Measurements on unstrained MnB2 (P6/mmm) find a band gap of 0 eV (a metal, no gap). When manganese diboride (P6/mmm) (keeping the NbB2 lattice) is calculated with DFT-HSE06, the calculated VBM–CBM gap is 0.00 eV.

We ran LDA+SOC on ReSTe (F-43m) ((111) plane strained biaxially by +3%) and found that its calculated VBM–CBM gap is 0.00 eV.

Measurements on MnCo2Ge (Fm-3m) find a band gap of 0 eV (L21 Heusler, metallic, no gap). When Heusler MnCo2Ge is calculated with SCAN, the calculated VBM–CBM gap is 0.00 eV.

When BaSrPdAg3Ga4 (I212121) ([001] axis strained uniaxially by +3%) is calculated with DFT-HSE06, the calculated VBM–CBM gap is 0.00 eV.

We ran DFT-HSE06 on sodium monoxide (P-3m1) and found that its calculated VBM–CBM gap is 1.63 eV.

We ran HSE06+D3 on C7H5Br2NO2 (P-1) (at a pressure of 1.5 GPa) and found that its calculated VBM–CBM gap is 3.71 eV.

We ran DFT-HSE06 on Cs2SnCl4I2 (I4/mmm) and found that its calculated VBM–CBM gap is 2.34 eV.

In experiments on unstrained Cu2HgGeS4 (high-temperature orthorhombic, Pmn21), the band gap is 1.6 eV. We ran HSE12+SOC on stannite Cu2HgGeS4 (I-42m) ((100) plane strained biaxially by -1%) and found that its calculated VBM–CBM gap is 1.59 eV.

We ran r2SCAN-L on BGa2Sb3As6 (P3m1) and found that its calculated VBM–CBM gap is 0.00 eV.

We ran HSE12s on La2Fe17 (R-3m) and found that its calculated VBM–CBM gap is 0.00 eV.

We ran mBJ on SrSn2Se3 (Immm) ([010] axis strained uniaxially by +1.2%) and found that its calculated VBM–CBM gap is 0.97 eV.

When Ta3NbO6 (P-1) is calculated with DFT-r2SCAN, the calculated VBM–CBM gap is 0.54 eV.

We ran DFT-PBEsol on CsS3I (R3m) and found that its calculated VBM–CBM gap is 1.37 eV.

We ran PBEsol+DMFT on Ta2NiSi3 (Fmmm) and found that its calculated VBM–CBM gap is 0.00 eV.

We ran DFT-r2SCAN on Ca2PdRh3Ge2P2 (C2) and found that its calculated VBM–CBM gap is 0.00 eV.

When IrCu4Al5 (P4/mmm) is calculated with DFT-PBEsol, the calculated VBM–CBM gap is 0.00 eV.